* wurtzite Al0.75Sc0.25N with Be on 8.33% of the cation sites and O on 8.33% of the anion sites, stress-free, one quasi-random Al32Sc12Be4N44O4 cell: GGA-PBEsol (remark: not checked against measurements) lattice constant a 3.223 Å, lattice constant c 4.940 Å
* L21 Rh2CuSn: GGA-PBEsol lattice constant a 6.1275 Å; vs experiment: a = 6.146 Å (Heusler)
* zinc blende Zn0.67Mg0.33O doped with 16.7% Be on the cation sites, 0 GPa, Zn24Mg16Be8O48 quasirandom supercell, single configuration: r²SCAN (remark: not checked against measurements) lattice constant a 4.426 Å
* rutile TiO2 with 1 Ti replaced by Te in a supercell of 16 formula units, stress-free, space group Cm, the ideal rutile cell's axes a ≤ b: GGA-PBEsol (remark: not checked against measurements) lattice constant a 4.614 Å, lattice constant b 4.614 Å, lattice constant c 2.970 Å, volume per formula unit 31.61 Å³, largest deviation of a cell angle from 90° 0.1 degrees
* zinc blende AlN doped with 50% Ga on the cation sites, 0 GPa, Al24Ga24N48 quasirandom supercell, single configuration: GGA-PBEsol lattice constant a 4.437 Å
* atokite (Pd3Sn): GGA-PBEsol lattice constant a 3.974 Å; vs experiment: a = 3.974 Å (polycrystal, powder XRD)
* Sr4Ti3O10 in the Ruddlesden-Popper structure, (001) film at +2% biaxial strain, space group Aea2, the ideal Ruddlesden-Popper cell's axes a ≤ b: GGA-PBEsol (remark: not checked against measurements) lattice constant a 3.964 Å, lattice constant b 3.964 Å, lattice constant c 27.605 Å, volume per formula unit 216.91 Å³, mean bond angle at the anions that join octahedra 171.8 degrees
* h-BN-like ZnO with 16.7% Mg substitution on the cation sublattice, layers constrained to be planar, in-plane lattice fixed to that of wurtzite (0001) at +3% biaxial strain, one Zn40Mg8O48 special quasirandom structure: r²SCAN (remark: not checked against measurements) lattice constant a 3.338 Å, lattice constant c 4.583 Å
* cerium-doped Hf0.5Zr0.5O2 in the polar Pca2_1 phase, Ce on 6.25% of cation sites, (001) film, in-plane biaxial strain -3%, a single quasi-random Hf15Zr15Ce2O64 configuration: r²SCAN (remark: not checked against measurements) lattice constant a 5.127 Å, lattice constant b 4.926 Å, lattice constant c 5.213 Å
* NiCuSb2 (space group P-3m1): RPBE lattice constant a 4.143 Å, lattice constant c 5.206 Å; vs experiment: a = 4.057, c = 5.134 Å (300 K, synchrotron powder XRD)
* Ge-substituted AlN in the zinc blende structure, 6.25% of cation sites, charge-balanced by empty cation sites (2.08% of cation sites), 0 GPa, Al44Ge3N48 quasirandom supercell, single configuration: r²SCAN (remark: not checked against measurements) lattice constant a 4.377 Å
* rock salt AlN with Be on 12.5% of the cation sites and compensating vacancies on 4.17% of the N sites, stress-free, one quasi-random Al42Be6N46 cell: LDA (remark: not checked against measurements) lattice constant a 3.997 Å
* boron-doped AlN, rocksalt phase, doping level 2.08% of cation sites, 0 GPa, Al47BN48 quasirandom supercell, single configuration: r²SCAN+rVV10 (remark: not checked against measurements) lattice constant a 4.036 Å
* a (100) superlattice of rutile TiO2 and GeO2, 1 and 3 cation planes in turn, stress-free, space group P2/m, the ideal rutile cell's axes: r²SCAN+rVV10 (remark: not checked against measurements) lattice constant a 4.461 Å, lattice constant b 4.457 Å, lattice constant c 2.885 Å, volume per formula unit 28.69 Å³, largest deviation of a cell angle from 90° 0.1 degrees
* h-BN-like Al0.67Sc0.33N with 16.7% La substitution on the cation sublattice, layers constrained to be planar, in-plane lattice fixed to that of wurtzite (0001) at +1% biaxial strain, one Al24Sc16La8N48 special quasirandom structure: r²SCAN (remark: not checked against measurements) lattice constant a 3.457 Å, lattice constant c 4.809 Å
* layered hexagonal (held flat) Al0.75Sc0.25N with La on 16.7% of the cation sites, clamped to the wurtzite phase's (0001) plane at +3% biaxial strain, one quasi-random Al28Sc12La8N48 cell: r²SCAN+rVV10 (remark: not checked against measurements) lattice constant a 3.465 Å, lattice constant c 4.685 Å
* wurtzite AlN with 16.7% Mg and 16.7% Hf on the cation sublattice, (0001) film, in-plane biaxial strain +3%, a single quasi-random Al32Mg8Hf8N48 configuration: GGA-PBEsol (remark: not checked against measurements) lattice constant a 3.341 Å, lattice constant c 4.823 Å
* wurtzite GaN with 16.7% In on the cation sublattice, (0001) film, in-plane biaxial strain +1%, a single quasi-random Ga40In8N48 configuration: GGA-PBEsol (remark: not checked against measurements) lattice constant a 3.273 Å, lattice constant c 5.243 Å
* h-BN-like GaN with 16.7% Gd substitution on the cation sublattice, layers constrained to be planar, in-plane lattice fixed to that of wurtzite (0001) at +3% biaxial strain, one Ga40Gd8N48 special quasirandom structure: LDA (remark: not checked against measurements) lattice constant a 3.360 Å, lattice constant c 4.816 Å
* wurtzite AlN with 12.5% Be and 12.5% Zr on the cation sublattice, 0 GPa, Al36Be6Zr6N48 quasirandom supercell, single configuration: LDA (remark: not checked against measurements) lattice constant a 3.141 Å, lattice constant c 4.871 Å
* layered hexagonal AlN (constrained planar) with 16.7% of the cations replaced by In in complete columns along the c axis, σ = 0, Al40In8N48 supercell: LDA (remark: not checked against measurements) lattice constant a 3.338 Å, lattice constant c 4.302 Å
* h-BN-like Al0.67Sc0.33N with 16.7% B substitution on the cation sublattice, layers constrained to be planar, in-plane lattice fixed to that of wurtzite (0001) at -2% biaxial strain, one Al24Sc16B8N48 special quasirandom structure: r²SCAN+rVV10 (remark: not checked against measurements) lattice constant a 3.154 Å, lattice constant c 4.886 Å
* LaAlSi2 (space group P-3m1): r²SCAN lattice constant a 4.170 Å, lattice constant c 11.537 Å; vs experiment: a = 4.196, c = 11.437 Å (diffraction)
* layered hexagonal (held flat) ZnO with Mg on 33.3% of the cation sites, clamped to the wurtzite phase's (0001) plane at +3% biaxial strain, one quasi-random Zn32Mg16O48 cell: r²SCAN (remark: not checked against measurements) lattice constant a 3.344 Å, lattice constant c 4.514 Å
* (100)-oriented TiO2/SiO2 superlattice in the rutile structure, stacking: 1/3 cation planes, applied stress: none, space group: P2/m, reference axes: ideal rutile cell: LDA (remark: not checked against measurements) lattice constant a 4.300 Å, lattice constant b 4.261 Å, lattice constant c 2.718 Å, volume per formula unit 24.90 Å³
* wurtzite AlN with Mg on 16.7% of the cation sites and Ta on 8.33% of the cation sites, (0001) film at -2% biaxial strain, one quasi-random Al36Mg8Ta4N48 cell: GGA-PBEsol (remark: not checked against measurements) lattice constant a 3.125 Å, lattice constant c 5.110 Å
* polar orthorhombic (Pca21) ZrO2 with In on 6.25% of the cation sites and Nb on 6.25% of the cation sites, stress-free, one quasi-random Zr28In2Nb2O64 cell: GGA-PBEsol (remark: not checked against measurements) lattice constant a 5.258 Å, lattice constant b 5.043 Å, lattice constant c 5.071 Å
* perovskite-type SrHfO3, (111) film at 0% biaxial strain, space group Pnma, pseudocubic axes a ≤ b ≤ c: LDA (remark: not checked against measurements) lattice constant a 4.028 Å, lattice constant b 4.044 Å, lattice constant c 4.044 Å, volume per formula unit 65.88 Å³, mean bond angle at the anions that join octahedra 155.6 degrees, largest deviation of a cell angle from 90° 0.2 degrees
* perovskite-type SrTiO3, (110) film clamped to the lattice of SrNbO3, space group Cc, pseudocubic axes a ≤ b: GGA-PBEsol (remark: not checked against measurements) lattice constant a 3.921 Å, lattice constant b 3.921 Å, lattice constant c 4.009 Å, volume per formula unit 61.56 Å³, mean bond angle at the anions that join octahedra 168.2 degrees, largest deviation of a cell angle from 90° 2.6 degrees
* perovskite SrTiO3 supercell of 4 formula units with 1 Ti replaced by Sc and 1 H added interstitially, lowest-energy config. found, stress = 0, SG P1, pseudocubic a ≤ b ≤ c: LDA (remark: not checked against measurements) lattice constant a 3.815 Å, lattice constant b 3.886 Å, lattice constant c 4.011 Å, volume per formula unit 59.46 Å³, mean bond angle at the anions that join octahedra 166.1 degrees, largest deviation of a cell angle from 90° 0.2 degrees
* Pca2₁ ZrO2 with 6.25% Cd on cation sites, compensated by vacancies on 3.12% of O sites, 0 GPa, Zr30Cd2O62 quasirandom supercell, single configuration: LDA (remark: not checked against measurements) lattice constant a 5.212 Å, lattice constant b 5.014 Å, lattice constant c 5.070 Å
* ZrO2 (polar orthorhombic, No. 29) doped with Y and Nb on 6.25% and 6.25% of the cation sites respectively, (001) film, in-plane biaxial strain +2%, a single quasi-random Zr28Y2Nb2O64 configuration: r²SCAN+rVV10 (remark: not checked against measurements) lattice constant a 5.381 Å, lattice constant b 5.170 Å, lattice constant c 5.036 Å